{"compound": "ClNa", "system": "pressurized to 4 GPa", "lab value": "ClNa (ClNa structure, Fm-3m) at ambient pressure: band gap 8.5 eV (approximate value)", "method": "HSE06@PBE", "calculated smallest direct gap [eV]": 7.024}
{"compound": "B2PSb", "space_group": "R3m, #160", "system": "ε_biax = +1% in the (0001) plane", "method": "GW (G₀W₀@PBE)", "calculated smallest direct gap [eV]": 2.036}
{"compound": "AsGa", "system": "ε_biax = +3% in the (001) plane", "lab value": "unstrained AsGa (zincblende, F-43m): band gap 1.4 eV", "method": "DFT-PBE", "remark": "doubtful: the gap is so narrow that the bands may be crossed or inverted", "calculated smallest direct gap [eV]": 0.032}
{"compound": "zinc-blende SZn", "system": "+3% strain along the [001] axis, no transverse cell relaxation", "lab value": "unstrained SZn (sphalerite, F-43m): band gap 3.6 eV", "method": "TASK", "calculated smallest direct gap [eV]": 3.715}
{"compound": "AsLi3", "space_group": "Fm-3m, #225", "method": "GLLB-SC", "calculated smallest direct gap [eV]": 3.835}
{"compound": "CaGaHSi", "space_group": "P3m1, #156", "method": "GW (G₀W₀@PBE)", "calculated smallest direct gap [eV]": 1.774}
{"compound": "hexagonal GaInO3", "space_group": "P6_3/mmc, #194", "system": "pressurized to 3 GPa", "lab value": "GaInO3 (β-Ga2O3 type, C2/m) at ambient pressure: band gap 3.3 eV (approximate)", "method": "GLLB-SC", "calculated smallest direct gap [eV]": 3.931}
{"compound": "ε-FeSi", "space_group": "P213", "system": "at 12 GPa", "lab value": "FeSi (cubic FeSi (B20), P213) at ambient pressure: smallest direct gap 0.07 eV (single crystal, 7 K, spectroscopic ellipsometry)", "method": "GW (G₀W₀@PBE)", "remark": "doubtful", "calculated smallest direct gap [eV]": 0.183}
{"compound": "zinc-blende BN", "lab value": "BN (hexagonal (layered), P63/mmc): smallest direct gap 6.42 eV (film, 300 K, photocurrent excitation spectroscopy)", "method": "DFT-PBEsol", "calculated smallest direct gap [eV]": 8.790}
{"compound": "AlB3N4", "space_group": "P-43m", "system": "+3.38% shear strain between [110] and [001]", "method": "DFT-HSE06", "calculated smallest direct gap [eV]": 4.760}
{"compound": "zinc-blende BeS", "system": "pressurized to 3 GPa", "method": "WC", "calculated smallest direct gap [eV]": 5.572}
{"compound": "F3Mg3N", "space_group": "Pm-3m, #221", "system": "ε_biax = +1.2% in the (111) plane", "method": "GLLB-SC", "calculated smallest direct gap [eV]": 6.910}
{"compound": "B4 MgSe", "system": "ε_biax = -1% in the (0001) plane", "lab value": "unstrained MgSe (zincblende, F-43m): band gap 4.0 eV", "method": "PW91", "calculated smallest direct gap [eV]": 2.741}
{"compound": "zinc-blende BP", "space_group": "F-43m, #216", "lab value": "BP (F-43m): smallest direct gap 4.25 eV (film, photo- and electroreflectance)", "method": "DFT-r2SCAN", "calculated smallest direct gap [eV]": 3.613}
{"compound": "BaScGeH", "space_group": "P3m1", "system": "on the lattice of BaAlGeH", "method": "B3LYP", "calculated smallest direct gap [eV]": 2.307}
{"compound": "wurtzite SeZn", "lab value": "band gap 2.8 eV (wurtzite)", "method": "DFT (LDA)", "calculated smallest direct gap [eV]": 1.147}
{"compound": "rock-salt CaS", "space_group": "Fm-3m", "system": "+2% uniaxial strain along [001]", "lab value": "unstrained CaS (NaCl type, Fm-3m): smallest direct gap 5.34 eV (single crystal, 2 K, direct gap at X point)", "method": "r²SCAN+rVV10", "calculated smallest direct gap [eV]": 3.583}
{"compound": "rock-salt MgS", "space_group": "Fm-3m", "system": "at 15 GPa", "method": "GW (G₀W₀@PBE)", "calculated smallest direct gap [eV]": 6.588}
{"compound": "As2CaMg2", "space_group": "P-3m1, #164", "method": "HSE06@PBE", "calculated smallest direct gap [eV]": 2.406}
{"compound": "CaO3Zn2", "space_group": "I4/mmm, #139", "method": "DFT-PBEsol", "calculated smallest direct gap [eV]": 1.863}
{"compound": "AlSb", "system": "+2.25% strain along the [111] axis, no transverse cell relaxation", "lab value": "unstrained AlSb (F-43m): smallest direct gap 2.15 eV", "method": "GLLB-SC", "calculated smallest direct gap [eV]": 2.417}
{"compound": "As2CdO6", "space_group": "P-31m, #162", "system": "+2.25% uniaxial strain parallel to [0001]", "method": "DFT (LDA)", "calculated smallest direct gap [eV]": 2.333}
{"compound": "rock-salt AsLa", "method": "DFT-r2SCAN", "remark": "doubtful: the gap is so narrow that the bands may be crossed or inverted", "calculated smallest direct gap [eV]": 0.410}
{"compound": "rock-salt SrTe", "system": "ε_biax = +0.8% in the (001) plane", "lab value": "unstrained SrTe (Fm-3m): smallest direct gap 3.6 eV (optical spectroscopy)", "method": "DFT-PBEsol", "calculated smallest direct gap [eV]": 2.332}